[HSEsol] ordered MnSi0.5Ge0.5 in P21: largest local spin magnetic moment μ_spin = 2.750 μ_B
[HSE] Mg2 Se5 Te1 Zn4 in Cm: cell parameter a = 21.52 angstrom, cell length b = 4.145 angstrom, c = 7.167 angstrom, volumetric mass density = 4.584 g cm⁻³, average nearest-neighbor distance = 2.506 angstrom, lattice parameter β (conventional cell) = 109.3 degrees
[MACE-MPA-0+D3(BJ) (machine-learned potential)] cyclooctasulfur oxide (S8O) in Pca21, external pressure of 8 GPa: cell volume per atom = 18.1 Å3/atom [experimental value: S8O (Pca21) at ambient pressure: volume = 23.66 Å³/atom (diffraction)]
[r²SCAN+D3(BJ)] C20H10N2 in P-1, external pressure of 1.5 GPa (remark: doubtful: two programs disagree under rVV10): hole effective mass (harmonic mean over directions) = 2.506 m0
[r²SCAN] beta-wolfram, -0.5% [110] uniaxial strain: volumetric mass density = 18.88 g cm⁻³, average nearest-neighbor distance = 2.600 angstrom, min. W–1NN distance = 2.527 angstrom, longest center-to-vertex distance in the W coordination polyhedron = 3.104 angstrom, avg. transverse strain εT = 0.163 % [experimental value: unstrained W (β (A15, Cr3Si type), Pm-3n): density = 19.1 g/cm³ (pycnometric)]
[PBEsol+DMFT] La1 Mo1 N2 in R-3m: calculated energy band gap = 0.00 eV
[SevenNet-0 (machine-learned potential)] Au1 Co4 Ni1 Sn2 in Amm2 (remark: without LO-TO splitting): ω_max(Γ) = 205 cm-1
[HSE] Al1 Ga1 S1 Se2 in Imm2: calculated energy band gap = 2.91 eV
[GGA-PBEsol] caesium hexafluoronickelate(IV) (Cs2NiF6) in Fm-3m: static relative permittivity = 5.2
[BLYP] Cu1 Ir4 Ni3 in P-1 (remark: doubtful: it includes the strain energy of another functional's geometry): total energy with respect to the Fmm2-ordered phase = -1.588 meV/atom
[MACE-MPA-0 (machine-learned potential)] IrGe in F-43m (remark: without LO-TO splitting): ω_max(Γ) = 241 cm-1
[optPBE-vdW] Be2 S1 Se4 Zn3 in I-4m2 (remark: without LO-TO splitting): ω_max(Γ) = 525 cm-1
[r²SCAN] Bi2Ge2O7 in Fd-3m, +1.2% uniaxial strain along [001]: calculated smallest direct gap = 3.406 eV
[rev-vdW-DF2] C4 Ge3 Si5 Sn2 in R3m, external pressure of 0.5 GPa: cell volume per atom = 16.5 Å3/atom
[r²SCAN] Al1 F10 Ga1 Na4 in C2/m, sheared by +1.8% between the [100] and [010] axes: absorption edge at α = 10 μm⁻¹ = 7.979 eV, reflectivity R(λ = 589 nm) = 2.086 %, n(589 nm) = 1.338, extinction coefficient κ (λ = 589 nm) = 0.000, n(193 nm) = 1.427, extinction coefficient κ (λ = 193 nm) = 0.000
[r²SCAN] Sr2CaIrSe6 in P21/c: volumetric mass density = 5.457 g cm⁻³, average nearest-neighbor distance = 2.645 angstrom, cell parameter a = 7.705 angstrom, cell length b = 7.710 angstrom, c = 11.08 angstrom, lattice parameter β (conventional cell) = 125.5 degrees
[HSE] Mn2MoN in R3m: magnetization M = 1.27 μB/atom
[r²SCANh] Cr1 Cu2 Se4 in I-42m: calculated energy band gap = 0.78 eV
[r²SCAN] Au5 Cu1 in C2/m: ΔHf = -0.01 eV/atom
[PET-MAD-S 1.6 (machine-learned potential)] Be1 Cd2 Se1 Te2 in Cm: ΔHf = -0.52 eV/atom
[r²SCAN] Cd1 Mg2 Se1 Te3 Zn1 in Pm: cell volume per atom = 31.0 Å3/atom
[PET-OMAD-S (machine-learned potential)] Ag1 Ca2 in I4/mmm: VRH shear modulus G = 13.78 GPa, Hill Young's modulus EH = 35.50 GPa, relative total energy (I4/mcm phase taken as zero) = 25.51 meV/atom, Poisson's ratio (Hill) = 0.288, longitudinal sound velocity vl (polycrystalline) = 3.634 km s⁻¹, transverse sound velocity vt of the polycrystalline aggregate = 1.983 km s⁻¹
[PET-OMat-S (machine-learned potential)] Ga6 In1 P7 in I-4m2: ΔHf = -0.38 eV/atom
[HSE] BaS in P63/mmc: volumetric mass density = 4.352 g cm⁻³, average nearest-neighbor distance = 3.189 angstrom, cell parameter a = 4.395 angstrom, c = 7.728 angstrom, mean distance between the sulfur site and the 6 closest atoms = 3.189 angstrom [experimental value: BaS (cubic, Fm-3m): density = 4.25 g/cm³ (298 K)]